First-principles data

At the the study of adsorption in HSE06+D4 (starting from r²SCAN+rVV10's structures) level, the (10-2) surface of BiSb3Se6 (space group P21/m) shows a HSE06-D4 adsorption energy of CO of -0.15 eV.
According to an estimate of Ce³⁺'s light (r²SCAN+U ΔSCF and a learned potential's force constants), LuP3O9 (space group Cc) has an estimated ΔE_Stokes(Ce³⁺) of 0.17 eV and an estimated FWHM of each of the two Ce³⁺ emission bands at room temperature of 171 meV.
According to r2SCAN meta-GGA, the (001) surface of NbTiAs (space group Pnma, orthorhombic) has a surface formation energy of 1.8 J/m^2.
At the r2SCAN meta-GGA level, the (001) surface of BaNd2S4 (space group Pnma) (remark: 4f levels left out) shows an E_vac − E_VBM of 6.0 eV.